DFT results

Formula & Symmetry & System & Method & Remark & Result & experimental value \\
\hline
Ba$_{3}$PbSn$_{4}$O$_{12}$ & P4mm, no. 99 & - & DFT-LDA & - & bulk elastic modulus 158 GPa & - \\
LiTi$_{16}$Ta$_{5}$C$_{14}$O$_{9}$ & P1, no. 1 & - & r2SCAN meta-GGA & - & G-modulus 174 GPa; modulus of elasticity 422 GPa & - \\
Cd$_{2}$(SO$_{4}$)S & I-42d, no. 122 & - & HSE06 hybrid DFT & - & formation enthalpy -1.24 eV atom⁻¹ & - \\
NdZnAsO & P4/nmm, no. 129 & - & HSE06 hybrid DFT & 4f levels left out & calculated E$_{g}$ 1.61 eV & optical gap 1.9 eV (roughly, at an unstated temperature, by optical measurement) \\
Ta2NbB6 & P6/mmm & - & DFT (PBEsol) & - & net magnetic moment μ 0.00 Bohr magnetons per atom & - \\
Hf$_{2}$GeN$_{4}$ & Fd-3m, no. 227 & - & r2SCAN meta-GGA & - & formation enthalpy -1.18 eV atom⁻¹ & - \\
Co$_{3}$BeSi$_{2}$ & Cmmm, no. 65 & - & r2SCAN meta-GGA & - & net magnetic moment μ 0.25 Bohr magnetons per atom & - \\
Dy$_{10}$TiSi$_{9}$O$_{34}$(111) & Cm, no. 8 & - & r2SCAN meta-GGA & - & surface energy 1.16 J/m² & - \\
Sr2MgO2Te & P4/mmm & - & r²SCAN+rVV10 & - & V/N 19.4 Å³ per atom & - \\
Ir12Zn12B & Cm & (100) surface, slab: large & RPBE & - & Cl adsorption energy (RPBE) -1.50 eV; ΔE$_{ads}$(OH) at the RPBE level -1.76 eV; RPBE adsorption energy difference ΔE_Cl − ΔE_OH 0.26 eV & - \\
Mg2Hf5O12 & P1 & - & r2SCAN meta-GGA & - & net magnetic moment μ 0.00 Bohr magnetons per atom & - \\
Sc$_{15}$Co$_{16}$Ni$_{17}$ & F-43m, no. 216 & - & r2SCAN meta-GGA & - & bulk elastic modulus 146 GPa & - \\
ordered ZrTe$_{0.5}$S$_{1.5}$ & P-3m1, no. 164 & - & r²SCAN+rVV10 & - & V/N 25.4 Å³ per atom & - \\
Be$_{4}$ON$_{2}$ & R3m, no. 160 & - & r²SCAN+rVV10 & - & V/N 6.8 Å³ per atom & - \\
Ni$_{5}$Ta$_{4}$O$_{15}$ & R-3, no. 148 & - & r2SCAN meta-GGA & - & G-modulus 70 GPa; modulus of elasticity 186 GPa & - \\
CsTlZrF$_{8}$ & C2/c, no. 15 & - & HSE06 hybrid DFT & - & net magnetic moment μ 0.00 Bohr magnetons per atom & - \\
SrCa$_{2}$GeI$_{2}$ & C2/m, no. 12 & - & r²SCAN+rVV10 & - & bulk elastic modulus 25 GPa & - \\
Be$_{11}$NiSe$_{12}$(100) & Fdd2, no. 43 & - & r2SCAN meta-GGA & - & surface energy 0.43 J/m² & - \\
MgSnN$_{2}$ & P-4m2, no. 115 & - & DD-r²SCANH with spin-orbit coupling & - & calculated E$_{g}$ 2.43 eV & MgSnN2 (alloy, Fm-3m): band gap 2.3 eV \\
Bi$_{3}$O$_{4}$I & Pna2$_{1}$, no. 33 & - & r²SCAN+rVV10 & - & bulk elastic modulus 30 GPa & - \\
ThHf$_{2}$O$_{6}$ & Pbcn, no. 60 & - & HSE06 hybrid DFT & - & net magnetic moment μ 0.00 Bohr magnetons per atom & - \\
BeB$_{2}$O$_{4}$ & R-3, no. 148 & - & r2SCAN meta-GGA & - & formation enthalpy -2.69 eV atom⁻¹ & - \\
Sc$_{4}$TiGe$_{3}$(11-22) & P-31m, no. 162 & - & r2SCAN meta-GGA & - & surface energy 1.51 J/m² & - \\
Hf$_{4}$Co$_{7}$Si$_{4}$ & P-43m, no. 215 & elements: metals & r2SCAN meta-GGA & - & lowest energy change on exchanging the positions of two dissimilar atoms 3.00 eV & - \\